Simulation summary

## Al₅Ga₃Sr₂ (space group C222)
DFT-PBEsol results
density of states within about 0.4 eV of the Fermi level: 0.277 states/eV per atom

## Nb₂Na₂Se₃S (space group P3m1), (112̄0) surface, slab thickness = 3.5 Å
DFT-PBEsol results
work function: 3.76 eV

## AgCsO (space group I4/mmm), point defect Pb_Ag, 1 out of 12
DFT (LDA) results
net spin moment of the cell: 0.998 μB
largest spin moment on one atom: 0.650 μB

## Al₃FeLa₃Si₂ (space group P31m), point defect As_Si, 1 out of 6
DFT (LDA) results
density of states within about 0.4 eV of the Fermi level: 0.546 states/eV per atom

## Pt₃Cr (space group P6₃/mmc)
DFT-PBEsol results
volume: 14.4 Å³ per atom
expt.: Pt3Cr (Pm-3m): volume 14.52 Å³/atom (diffraction)

## Al₇Mg₂Ba₃ (space group R3̄m), point defect Hg_Al (6-fold site), 1 out of 28
DFT-r2SCAN results
remark: doubtful
lattice constant c: 28.56 Å

## GaMo₂C MAX phase, (101̄0) surface, slab thickness = 5.3 Å
DFT-r2SCAN results
density of states within about 0.2 eV of the Fermi level: 0.980 states/eV per atom

## Rh₂La (space group P6₃/mmc), (101̄0) surface, slab thickness = 9.3 Å
DFT-HSE06 results
computed band gap: 0.00 eV
expt.: bulk Rh2La (Fd-3m): band gap 0 eV (a metal, no gap)

## InRh₂Y₃ (space group P4/mmm)
r²SCAN+rVV10 results
remark: doubtful: it includes the strain energy of another functional's geometry
formation energy: -0.80 eV per atom

## TcUC₂ (space group Pnma)
BEEF-vdW results
density of states within about 0.4 eV of the Fermi level: 1.312 states/eV per atom

## SnGe8C (space group R3m)
PET-MAD-S 1.6 (machine-learned potential) results
shear modulus (Hill average): 38.15 GPa
Young's modulus (Hill average): 96.23 GPa
elastic constant C11: 115.2 GPa
elastic constant C12: 42.72 GPa
elastic constant C13: 35.25 GPa
elastic constant C33: 150.3 GPa

## Hf₃BaN₄ (space group P6₃/mmc), point defect Zr_Hf (site 2 of 2), 1 out of 18
DFT-HSE06 results
density of states within about 0.4 eV of the Fermi level: 0.219 states/eV per atom